Calculated properties

Compound, Space group, Case, Functional, Result, measured
HfS2, "P21/m, no. 11", -, r2SCAN, convex hull distance ΔE_hull 80 meV atom⁻¹; cohesive energy (E_coh) 5.81 eV atom⁻¹; D_calc 6.68 g cm⁻³; formation enthalpy with spin-orbit coupling -1.720 eV atom⁻¹, "HfS2 (hexagonal, P-3m1): density = 6.03 g/cm³ (theoretical density)"
wadeite-type SnRb2Si3O9, -, -, r2SCAN, mean on-site interatomic force constant (IFC) for Rb 38 N/m; mean on-site interatomic force constant (IFC) for Sn 465 N/m; mean on-site interatomic force constant (IFC) for Si 752 N/m; mean on-site interatomic force constant (IFC) for O 332 N/m, -
beta-NpBr3, -, -, r²SCAN+rVV10, average volume per atom 29.8 Å3/atom, NpBr3 (P63/m): volume = 29.73 Å³/atom (diffraction)
rhombohedral NdOF, "R-3m, no. 166", at a temperature of 600 K, r2SCAN, frequency below which phonons contribute 50% of κ_L in 100 nm grains 90 cm^-1; frequency below which phonons contribute 90% of κ_L in 100 nm grains 214 cm^-1, -